Simulation summary

* Ag3Au3Sn2 (P-6m2, no. 187): WC electronic DOS in a window of about ±0.2 eV centered on the Fermi energy 0.284 states/eV per atom
* lithium metaborate (C2/c, no. 15): MGGAC calculated minimum direct energy gap 6.928 eV; vs experimental value: LiBO2 (P21/c): optical gap 7.56 eV (vacuum-UV transmission cutoff)
* SnGe3S2Se2 (R3m), -0.5% biaxial strain in the (0001) plane: DFT (r2SCAN) (remark: doubtful: it relaxed to a cell whose proportions differ from the given one's by over 8%) volume per atom 23.8 Å³/atom
* As3GePSiZn2 (P1, no. 1): DFT (r2SCAN) volume per atom 21.3 Å³/atom
* AlInLi2S3Se (P1, no. 1): optB88-vdW electron effective mass m* 0.34 m0
* F6HgRh (R-3, no. 148): DFT (r2SCAN) (remark: without LO-TO splitting) top zone-centre optical mode 584 cm^-1
* CsCl-type cobalt monosilicide (Pm-3m, no. 221), (001)-plane biaxial strain: -2.25%: DFT (r2SCAN) volume per atom 10.4 Å³/atom
* MgNiP (I4/mmm, no. 139): DFT (LDA) electronic DOS in a window of about ±0.2 eV centered on the Fermi energy 0.258 states/eV per atom
* Ga3NP2 (Imm2, no. 44): B1WC calculated minimum direct energy gap 1.214 eV
* AuGeMn2 (P4/mmm, no. 123): AM05 (remark: without LO-TO splitting) top zone-centre optical mode 253 cm^-1
* As2Ga4PSb (R3m, no. 160): DFT (PBEsol) (remark: without LO-TO splitting) top zone-centre optical mode 352 cm^-1
* LiFeF4 (Cmmm), +0.8% uniaxial strain along [100]: r2SCANh volume per atom 10.8 Å³/atom